DFT results

## Y3Zn2Al3 intermetallic [Cmcm], (110) surface, film 8.1 angstroms in thickness
HSE06 results
calculated band gap: 0.00 eV

## CsCl-type VRu, (110) surface, film 8.4 angstroms in thickness
HSE12s results
calculated band gap: 0.00 eV
lab value: bulk VRu (CsCl type, Pm-3m): band gap = 0 eV (a metal, no gap)

## MgLaRu [P-62m], (10-10) surface, 12.5 Å film
r2SCAN results
calculated band gap: 0.00 eV

## As1 N1 V2 [P63/mmc], (11-20) surface, film 7.6 angstroms in thickness
LDA results
calculated band gap: 0.00 eV

## niobium mercury aluminum carbide (Nb4HgAlC2) [Amm2]
SOGGA results
calculated band gap: 0.00 eV

## TaRuPt4 intermetallic [F-43m]
r2SCAN results
calculated band gap: 0.00 eV

## Cu1 O14 S2 Te2 Y2 [P-1]
optPBE-vdW results
calculated band gap: 0.80 eV

## Ir4Al intermetallic, (100) surface slab, slab thickness ca. 9 Å, Miller indices {310} in the underlying cubic lattice, Pt substitution at the outermost Ir positions
HSE12s results
calculated band gap: 0.00 eV

## scandium nickel aluminum nitride (ScNiAlN) [P4/nmm], (100) surface, film 8.3 angstroms in thickness
HSE06 results
calculated band gap: 0.00 eV

## CuInSTe [Cc], (010) surface, 12.4 Å film
HSE06 results
calculated band gap: 1.60 eV

## Nb2W4Mo3 [P-3m1], (0001) surface, 8.2 Å film
SG4 results
calculated band gap: 0.00 eV

## Cd4 S3 Se1 [C2/m]
HSE06 results
calculated band gap: 0.78 eV

## scandium zirconium titanium phosphide (ScZrTi2P2) [I4mm], (100) surface, film 5.5 angstroms in thickness
PBEsol results
calculated band gap: 0.00 eV

## Ba2 Co1 Mn2 Ni1 P4 [C222]
SOGGA11 results
calculated band gap: 0.00 eV

## AuCu2Sn3 intermetallic [P-3m1], (10-10) surface, film 7.3 angstroms in thickness
HSE06 results
calculated band gap: 0.00 eV

## SiN2 [Pa-3], (001) surface, 6.7 Å film
HSE06 results
calculated band gap: 4.67 eV

## LaY2In [I-4m2], (100) surface, 4.8 Å film
vdW-DF-cx results
calculated band gap: 0.00 eV

## MnFe3Co2 intermetallic [Cmmm], (010) surface, film 11.9 angstroms in thickness
HSEsol results
calculated band gap: 0.00 eV

## Au2AgZn [R-3m]
HSE06 results
calculated band gap: 0.00 eV

## La2Cu3Al [P63/mmc]
HSE06 results
calculated band gap: 0.00 eV

## Sc2RuAl3 [P63/mmc], (10-10) surface, 9.1 Å film
HSE06 results
calculated band gap: 0.00 eV

## Pd3AuCu4Sn4 intermetallic [I4mm]
OFR2 results
calculated band gap: 0.00 eV

## indium gallium arsenide (InGa3As4) [Amm2]
mBEEF results
calculated band gap: 0.42 eV
lab value: In0.25Ga0.75As (alloy, F-43m): band gap = 1.18 eV (film, strained on GaAs, optical measurement)

## tetragonal TlS [I4/mcm], (100) surface, film 3.8 angstroms in thickness
r2SCAN+rVV10 results
calculated band gap: 1.37 eV
lab value: bulk TlS (I4/mcm): band gap = 1.1 eV (single crystal)